MgZnW2O8 [P2] was studied in MACE-MPA-0 (machine-learned potential), where its lowest Γ-point phonon frequency excluding acoustic modes (imaginary reported as negative) equals 98.67 cm⁻¹.
Within PBEsol, Al2CoNb [P4/mmm, #123] (FM state) is found to have an a of 3.839 Å, a lattice parameter c of 3.824 Å, a ρ_calc of 6.064 g/cm3 and an average nearest-neighbor distance of 2.709 Å.
Within PBEsol, Si5C [I-4m2, #119] (-1% strain applied along the [001] axis) is found to have a V/N of 16.3 Å³ per atom.
Within HSE06@PBE, zinc indium telluride [I-4, #82] (+0.8% equibiaxial strain in (001)) is found to have a computed VBM–CBM gap of 1.43 eV. When unstrained ZnIn2Te4 (I-4) is measured, the band gap is 1.4 eV (roughly, a direct gap, at an unstated temperature, by optical absorption).
Within PBEsol, Fe3Co3PtNi5 [Pm] (+1.2% uniaxial strain along [001]) is found to have a magnetic moment of 1.36 μB per atom.
Within GFN1-xTB (tight binding), ReMo3S8 [Pmm2, #25] (remark: doubtful: it relaxed to a cell whose proportions differ from the given one's by over 8%; without LO-TO splitting) is found to have an ω_max(Γ) of 402 cm⁻¹.
Within PBEsol, SnGeSc2Sb2S8 [C222, #21] ((001) biaxial strain, ε∥ = +4.5%, ε⊥ = 0) is found to have an average nearest-neighbor distance of 2.632 Å, a minimum first-shell distance around Ge of 2.659 Å and a maximum distance from Ge to its first-shell neighbors of 3.036 Å.
Ni3PtIr3Fe [P-4m2, #115] was studied in PBE, where its magnetic moment equals 0.42 μB per atom.
zinc-blende ZnTe (-1.6% strain applied along the [001] axis) was studied in PBE, where its V/N equals 29.4 Å³ per atom. Experimentally, unstrained ZnTe (F-43m) has a volume of 28.22 Å³/atom (diffraction).
GaAlBP3 [C2221] was studied in WC (remark: doubtful: it includes the strain energy of another functional's geometry), where its E_form equals -0.36 eV atom⁻¹.
Within LDA, WNbTe4 [P-6m2, #187] (+2% strain applied along the [1-100] axis) is found to have an electronic density of states near the Fermi level (within about 0.2 eV) of 0.564 states/eV per atom.
Within GW (G₀W₀@PBE), TiO2 [Fd-3m] is found to have a computed direct band gap of 5.376 eV. In experiments on TiO2 (anatase, I41/amd), the smallest direct gap is 3.5 eV.